Simulation summary

crystal & symmetry & system & method & remark & cell volume per atom [Å³ per atom] & measured \\
\hline
Bi$_2$STe$_2$ & Cm, no. 8 & - & r2SCAN+D3(BJ) & - & 31.6 & Bi2STe2 (R-3m): volume = 32.29 Å³/atom (diffraction) \\
SrLa$_2$SnO$_6$ & R$\bar{3}$, no. 148 & - & DFT (PBEsol) & - & 15.5 & - \\
Au2InO4 & I41/a & - & DFT (r2SCAN) & - & 12.4 & - \\
Co$_2$Ni$_{12}$CuAg & Cmmm, no. 65 & - & SevenNet-0 (machine-learned potential) & - & 11.3 & - \\
VHg$_5$Ag$_2$ & I4/mmm, no. 139 & - & PET-OMat-S (machine-learned potential) & - & 20.7 & - \\
AsS$_2$ & C2/m, no. 12 & - & r2SCAN+D3(BJ) & - & 20.5 & - \\
YB6 & Pm-3m & - & LAK & - & 9.9 & - \\
Mg$_2$ZnSe$_2$Te & I$\bar{4}$m2, no. 119 & - & DFT (PBEsol) & - & 27.0 & - \\
Hf$_3$ZrSb$_2$As$_2$ & P$\bar{3}$m1, no. 164 & - & DFT (PBEsol) & - & 21.3 & - \\
SrPb$_2$SnTe$_3$S & Pm, no. 6 & +1% axial strain in the [100] direction & hybrid DFT (HSE06) & - & 33.7 & - \\
K2SBr3F3 & Fmm2 & - & SCAN & - & 25.5 & - \\
SnO & Cmce, no. 64 & at p = 2 GPa & r2SCAN+D3(BJ) & - & 16.7 & SnO (P4/nmm) at ambient pressure: volume = 18.13 Å³/atom (296 K, diffraction) \\
IrCu3 & C2/m & - & SevenNet-0 (machine-learned potential) & - & 12.6 & - \\
Ba2Au6SiGe & P4mm & at 2 GPa & PET-OMat-S (machine-learned potential) & - & 23.0 & - \\
WOCl$_4$ & I4, no. 79 & - & rev-vdW-DF2 & - & 23.1 & volume = 23.94 Å³/atom (diffraction) \\
FeIrO$_4$ & I4$_1$md, no. 109 & - & hybrid DFT (HSE06) & - & 9.6 & - \\
corundum-type Ti2O3 & R-3c & - & GFN1-xTB (tight binding) & - & 9.5 & volume = 10.44 Å³/atom (diffraction) \\
ordered Mg$_{0.4}$Cd$_{0.6}$Se$_{0.2}$S$_{0.2}$Te$_{0.6}$ & C222$_{1}$, No. 20 & - & DFT (r2SCAN) & - & 31.2 & - \\
LiTiRhPb & F$\bar{4}$3m, no. 216 & - & DFT (r2SCAN) & - & 16.1 & - \\
SrO2 & I4/mmm & -2% uniaxial strain along [100] & MACE-MPA-0 (machine-learned potential) & - & 14.6 & unstrained SrO2 (I4/mmm): volume = 13.76 Å³/atom (diffraction) \\
Ta$_3$Pb & I$\bar{4}$2m, no. 121 & - & DFT (PBEsol) & - & 19.7 & - \\
Sn$_3$NbN & Pm$\bar{3}$m, no. 221 & - & MS0 & - & 19.0 & - \\
ordered Ga$_{0.5}$Al$_{0.5}$Se & P$\bar{6}$m2, no. 187 & under biaxial strain of -3% in the (0001) plane & PBEsol+D3(BJ) & - & 22.3 & - \\
Cd$_3$Be$_2$SSe$_4$ & R3m, no. 160 & - & DFT (r2SCAN) & - & 23.4 & - \\
Ga$_3$Al$_5$N$_7$Sb & P3m1, no. 156 & - & OFR2 & - & 12.8 & - \\
Hf$_2$Ti$_4$AgSb & Pm, no. 6 & - & PET-OMat-S (machine-learned potential) & - & 18.7 & - \\
Li$_3$AgF$_6$ & R3, no. 146 & - & SevenNet-0 (machine-learned potential) & - & 11.2 & - \\
CaIr$_2$Pb$_7$ & I4/mmm, no. 139 & - & PET-OMat-S (machine-learned potential) & - & 26.9 & - \\
InTe2 & C2/m & - & vdW-DF2 & doubtful: this method may have relaxed the cell to another structure than the given one & 37.8 & - \\
Pt$_3$PdSe$_8$ & P2/m, no. 10 & - & r2SCAN+D3(BJ) & - & 22.4 & - \\
YLuBi2 & P4/mmm & - & DFT (r2SCAN) & - & 30.7 & - \\
Cr$_4$GeC$_2$As & P$\bar{6}$m2, no. 187 & - & hybrid DFT (HSE06) & doubtful & 12.5 & - \\